## Cd2 Cu1 O8 P2 (No. 2)
r²SCAN+U results
remark: the magnetic order is undecided
largest local moment: 0.72 Bohr magnetons
magnetisation μ0M: 0.00 T
energy change from FM to the most stable non-FM ordering: 0.0 meV per magnetic atom

## Mo1 Si1 Zr1 (No. 62)
DFT-r2SCAN results
mean E_vac for a set of vacancies: 2.86 eV

## Cu8 Mn7 O16 Y1 (No. 2)
r²SCAN+U results
V/N: 12.0 Å³ per atom

## Ag1 In1 Tm2 (No. 123)
DFT-r2SCAN results
remark: 4f moments left out
magnetization M: 0.00 Bohr magnetons per atom

## TiAl3-type Pd3Tl (No. 139)
DFT-r2SCAN results
E_form: -0.24 eV/atom

## Ca3 Se4 Sn1 (No. 166), (01-15) slab
r²SCAN+rVV10 results
surface energy per unit area: 0.54 J/m^2

## SrGe(PO4)2 (C2/m)
DFT-HSE06 results
calculated minimum direct band gap: 6.64 eV
calculated band gap with SOC: 6.52 eV

## Bi16 Ca16 Mg7 Ti1 (No. 1)
r²SCAN+rVV10 results
E_form: -0.87 eV/atom

## Mg3 Pt2 Sc3 (No. 123), neutral missing magnesium atom
DFT-r2SCAN results
vacancy-induced Δμ_tot: 0.00 Bohr magnetons

## Mg3CdSe4 (Pmn21), (120) surface
r²SCAN+rVV10 results
surface energy per unit area: 0.55 J/m^2

## ε1-Cu3Ge, (001) slab, sites: 1
RPA, on RPBE's structures results
adsorption energy ΔE_ads of H at the random-phase approximation (RPA) level: -0.29 eV
adsorption energy ΔE_ads of S at the random-phase approximation (RPA) level: -1.14 eV
ΔΔE_ads(H − S) at the RPA level: 0.85 eV

## Cs3 H7 Sr2 (No. 139)
an estimate of Ce³⁺'s light (PBEsol ΔSCF and a learned potential's force constants, scaled to measurement) results
estimated photon energy of 5d → 4f emission from trivalent cerium: 2.23 eV